{"formula": "chalcopyrite GaCuSe2", "xc": "r²SCAN", "volume [Å^3/atom]": 21.8, "measured": "volume 21.76 Å³/atom (293 K, diffraction)"}